First-principles data

WC run on CsKSnCl6 [F-43m] finished: computed min. direct gap = 2.496 eV
revTPSS run on rhombohedral ordered Sc0.375In0.125Al0.5N [R-3m] finished: computed min. direct gap = 1.425 eV
B3LYP run on Zn3As2 [Ia-3], +2% biaxial strain in the (001) plane (remark: doubtful: the step to a band edge, which was taken from another method's bands, may not hold here) finished: computed min. direct gap = 0.602 eV [observed: unstrained Zn3As2 (I41/acd): band gap 1.0 eV]
PBEsol run on cubic CuCo4AlSe8 [F-43m], -1.5% uniaxial strain along [111] finished: computed min. direct gap = 0.291 eV
HSE06@PBE run on rhombohedral PbSnAs2 [R3m] (remark: doubtful: the step to a band edge, which was taken from another method's bands, may not hold here) finished: computed min. direct gap = 0.793 eV
HSE06@PBE run on Ge5SiN8 [R-3m], +3% biaxial strain in the (0001) plane finished: computed min. direct gap = 2.843 eV
HSE06@PBE run on HfSSe [P63mc] finished: computed min. direct gap = 2.516 eV
PBE run on orthorhombic Pb3S2Se [Immm] finished: computed min. direct gap = 0.215 eV
HSE06@PBE run on tetragonal HfSnO4 [P-4m2], at 5 GPa finished: computed min. direct gap = 3.825 eV
HSEsol run on tetragonal Sr2HfSi2O8 [P4bm] finished: computed min. direct gap = 5.196 eV
HSE06@PBE run on monoclinic SiGe2N4 [P21/m], +2.25% shear strain between [001] and [010] finished: computed min. direct gap = 4.305 eV
GFN1-xTB (tight binding) run on TiO2-II [Pbcn], +1.6% uniaxial strain along [001] finished: computed min. direct gap = 1.989 eV [observed: unstrained TiO2 (anatase, I41/amd): smallest direct gap 3.5 eV]
AM05 run on monoclinic In2GeSiO7 [Cm] finished: computed min. direct gap = 2.261 eV
PBE+D3(BJ) run on orthorhombic WO3 [Ama2], on the lattice of CrO3 finished: computed min. direct gap = 2.825 eV [observed: unstrained WO3 (P21/c): smallest direct gap 3.5 eV (direct optical gap, photoelectrochemical)]
HSE06@PBE run on orthorhombic ordered W0.5Mo0.5O3 [Pmm2], -4.5% biaxial strain in the (001) plane finished: computed min. direct gap = 2.632 eV
GW (G0W0 from PBE) run on tetragonal AlNO4 [I-4] finished: computed min. direct gap = 9.643 eV